As measured, ZnS (F-43m) has a volume of 19.78 Å³/atom (diffraction).
Task: estimate the BLYP result for zinc-blende ZnS [F-43m].
Answer: volume 21.2 Å3/atom

Task: estimate the PET-OMAD-S (machine-learned potential) result for AlWCO [P3m1].
Answer: volume 11.5 Å3/atom

When unstrained BP (F-43m) is measured, the volume is 11.68 Å³/atom (diffraction).
Task: estimate the PET-OMat-S (machine-learned potential) result for c-BP (-3% biaxial strain in the (001) plane).
Answer: volume 11.2 Å3/atom

As measured, ZnLiPS4 (I-4) has a volume of 20.96 Å³/atom (diffraction).
Q: What does PBEsol give for ZnLiPS4 [I-4]?
A: The volume is 20.8 Å3/atom.